* InSbS2 (P-6m2): PET-MAD-S 1.6 (machine-learned potential) volume 26.1 Å³ per atom
* HfPbGeSiO8 (P-1): PET-MAD-S 1.6 (machine-learned potential) volume 10.8 Å³ per atom
* arsenic triiodide (R-3), P = 1 GPa: SevenNet-0+D3(BJ) (machine-learned potential) volume 35.2 Å³ per atom; vs expt.: AsI3 (R-3) at ambient pressure: volume 40.19 Å³/atom (diffraction)
* Hf5C3Ta2 (C2/m), P = 3 GPa: PET-OMAD-S (machine-learned potential) (remark: doubtful) volume 15.3 Å³ per atom
* CaZrPd4P4 (C2/m), -1% biaxial strain in the (100) plane: DFT-r2SCAN volume 16.0 Å³ per atom
* WGe (P213): PET-OMat-S (machine-learned potential) volume 15.7 Å³ per atom
* ZrTa2C3 (Immm): DFT-PBE volume 11.7 Å³ per atom
* Al2PAs (P-4m2): SevenNet-l3i5+D3(BJ) (machine-learned potential) volume 21.4 Å³ per atom
* LaCo2GeSi (I4mm), -2.25% (110) biaxial strain: DFT-PBEsol volume 15.9 Å³ per atom
* MgNiFe4O8 (R3m), P = 6 GPa: PET-OMat-S (machine-learned potential) volume 10.7 Å³ per atom
* pyrite-type cobalt ditelluride: DFT-r2SCAN volume 20.6 Å³ per atom; vs expt.: CoTe2 (Pnnm): volume 21.60 Å³/atom (diffraction)
* MnFe3Co4 (Cm): DFT-PBEsol volume 10.9 Å³ per atom
* cubic gallium nitride: DFT-PBE volume 11.8 Å³ per atom; vs expt.: GaN (P63mc): volume 11.52 Å³/atom (diffraction)
* TiReGe (P-62m): DFT-PBE volume 15.3 Å³ per atom
* LiAlSn2O6 (R3), -1.2% (0001) biaxial strain: DFT-PBEsol volume 10.4 Å³ per atom
* cesium thallium trichloride (Fm-3m), uniaxial strain ε = +2% along [110]: DFT-PBEsol volume 33.7 Å³ per atom